formula, symmetry, system, method, remark, cell volume per atom [Å³/atom], measured
WMo, #40, "biaxial ε∥ = +1.6%, (010) plane", r2SCAN, -, 16, -
zinc sulphide, #194, initially P63/mmc, LDA, -, 21, "ZnS (10-layer polytype, P63mc): volume = 19.76 Å³/atom (diffraction)"
ScGa₄AlN₆, #8, -, PBE, -, 12, -
K₃Li₃Bi₂, #187, -, PBEsol, -, 33, -
Ga2AsCl, P-6m2, -, rev-vdW-DF2, -, 25, -
1T-titanium diselenide, -, -, rev-vdW-DF2, -, 21, volume = 21.60 Å³/atom (diffraction)
Ca₃CdCu₂O₆, #10, -, SevenNet-0 (machine-learned potential), -, 13, -
Ba₂TiNbO₆, #123, "biaxial ε∥ = -2%, (001) plane", PBE, -, 13, -
Li₃TlTe₃, #221, "biaxial ε∥ = -0.5%, (111) plane", MACE-MPA-0 (machine-learned potential), -, 32, -
rutile-type zinc difluoride, -, -, LDA, -, 11, volume = 11.56 Å³/atom (diffraction)
TaV₂N₃, #8, -, PBEsol, -, 9, -
TiNbAl6, C2/m, -, PET-OMat-S (machine-learned potential), -, 16, -
layered hexagonal aluminum nitride, #194, -, AM05, -, 10, AlN (P63mc): volume = 10.43 Å³/atom (diffraction)
CsAu3S2, P-3m1, -, r2SCAN, -, 30, volume = 28.11 Å³/atom (diffraction)
Ni2CuSn, Amm2, at 3 GPa, PBE, -, 13, Ni2CuSn (Fm-3m) at ambient pressure: volume = 13.05 Å³/atom (diffraction)
MgZnO₂, #187, -, PBE, -, 12, -
RbMnZn₃F₉, #188, -, PBE+U, -, 19, -
CrTiCN, #8, -, CHGNet 0.3.0 (machine-learned potential), -, 9, -
Nb₂WVO₈, #12, -, PBE, not the ground state, 11, -
ScB₃N₄, #8, -, PBE, -, 9, -
NbTi₂MoS₈, #187, -, GFN1-xTB (tight binding), -, 17, -
GeSb₂Se₄, #119, under an applied pressure of 1 GPa, LDA, -, 25, -
silicon carbide, #51, -, GFN1-xTB (tight binding), -, 12, SiC (R3m): volume = 10.33 Å³/atom (diffraction)
CaCd2ZnO4, Pm, Pm order with 46% unlike pairs, PBE, -, 16, -
Ag₃Sn₄, #38, -, PET-MAD-S 1.6 (machine-learned potential), -, 23, -
2H-CuAlO2, P63/mmc, +2.4% biaxial strain in the (0001) plane, rigid-ion Morse (force field), -, 10, unstrained CuAlO2 (P63/mmc): volume = 9.99 Å³/atom (diffraction)
VPtSe4, P2/m, -, PBE+D3(BJ), -, 20, -
lithium hydroxide, #129, -, PBE+D3, -, 9, volume = 9.08 Å³/atom (diffraction)
Ti2CuAl3, Cm, +1.5% biaxial strain in the (010) plane, PBE, -, 16, -
TiVC₂, #166, "biaxial ε∥ = -1%, (112̄0) plane", GFN1-xTB (tight binding), -, 9, -
SnSi2O6, C222, -, PET-MAD-S 1.6 (machine-learned potential), -, 16, -
TaNbN₂, #174, "biaxial ε∥ = -1.6%, (0001) plane", PBEsol, -, 11, -